Computed values

Q: What does BEEF-vdW give for Cu1 Fe1 Ga2 (space group P4/mmm, No. 123) (uniaxially strained by +2.4% along [001])?
A: The density of states within about 0.2 eV of the Fermi energy is 0.628 states/eV per atom, the average electron speed at the Fermi level is 3.534 10⁵ m/s, the near-EF spin polarization is -52.70 %, the maximum site-projected spin moment is 1.921 μ_B, the energy difference ΔE with respect to the unstrained lattice is 1.099 meV atom⁻¹ and the uniaxial stress σ (positive in tension) is 0.889 GPa.

Task: estimate the MACE-MPA-0 (machine-learned potential) result for Ga1 In6 Sb7 (space group R3, No. 146).
Answer: lowest optical phonon frequency at Γ (imaginary shown as negative) 48.32 1/cm

Task: estimate the r2SCAN result for Cd3 Pb1 S3 Se1 (space group P4/mmm, No. 123) (cell parameters taken from Cd3HgS3Se) (remark: doubtful).
Answer: optical extinction coefficient at a wavelength of 589 nm 0.546

Task: estimate the PET-OMAD-S (machine-learned potential) result for PtS (space group P42/m) (+2% biaxial strain in the (100) plane, other dimensions held).
Answer: energy difference ΔE with respect to the unstrained lattice 14.08 meV atom⁻¹ and average in-plane stress (tensile positive) 6.349 GPa

Q: What does HSEsol give for C2 Ta1 Zr1 (space group P-3m1, No. 164)?
A: The average volume per atom is 11.7 Å³/atom.

Q: What does PBEsol+DMFT give for Ba1 Cu3 O4 (space group Cmmm, No. 65)?
A: The max. long-lived d moment (PM state) is 0.460 μ_B, the maximum equal-time d-shell moment is 0.910 μ_B and the QP mass enhancement is 3.147.

Q: What does PBEsol give for In2 S5 Sr2 (space group Ima2, No. 46)?
A: The average volume per atom is 25.6 Å³/atom.

Q: What does PBEsol give for Cl6 K1 Mn1 Na1 (space group P312, No. 149)?
A: The compression modulus is 13 GPa.

Task: estimate the HSE06 result for Ba6 Hg1 Mg1 (space group I4/mmm, No. 139).
Answer: elastic constant C33 16.49 GPa, elastic constant C44 8.24 GPa, ν_VRH 0.220, polycrystalline longitudinal sound velocity 2.297 km/s, polycrystalline shear wave velocity 1.376 km/s and Debye temperature from elastic constants 120.1 K

Task: estimate the PET-OMat-S (machine-learned potential) result for Ce2 Cl1 N1 O1 (space group P2/m, No. 10).
Answer: ΔE relative to the P3m1 ordered structure (100% unlike pairs) -0.800 meV atom⁻¹

In experiments on GaSe (P63mc), the band gap is 3.5 eV (film, 1 layer, 77 K, scanning tunnelling spectroscopy).
Q: What does HSE06+D3 give for δ-GaSe (space group P63mc)?
A: The calculated minimum direct band gap is 1.914 eV.

Task: estimate the HSE06 result for Ti2TaNbRu2Al10 (space group I4/mmm).
Answer: average volume per atom 15.3 Å³/atom